DFT results

crystal; symmetry; system; experiment; method; remark; theoretical Eg [eV]
Sn5MgO6; #8; pressurized to 10 GPa; -; r2SCAN; doubtful: the gap is so narrow that the bands may be crossed or inverted; 0.11
ruthenium tribromide; #193; -; -; r2SCAN+D3(BJ); -; 0.00
anhydrous calcium sulfate; #216; -; -; HSE06; -; 6.54
NiTiSi2; #123; -; -; LDA (VWN); -; 0.00
ordered In0.5Ga0.5S; -; free-standing 2D crystal; -; LDA; -; 2.03
Al2GaInSbAs3; #38; -; -; HSE06@PBE; -; 1.12
NiPdGeSi; #99; under biaxial strain of +1.6% in the (100) plane; -; PBEsol; -; 0.00
Al3B4N7; #8; pressurized to 8 GPa; -; r2SCAN+rVV10; -; 2.74
ordered Ge0.25Si0.75O2; #12; -; -; HSE06; -; 6.28
Pt2Mo-type Ni2Mo; #71; under biaxial strain of +1% in the (001) plane; -; PBE; -; 0.00
CuCaP; #194; under biaxial strain of +0.75% in the (0001) plane; CuCaP (hexagonal, planar Cu-P sheets, P63/mmc): band gap 0.9 eV (film, optical transmission and reflection); PBE; -; 0.00
Si3Ge3N8; R3; -; -; HSE06@PBE; -; 4.61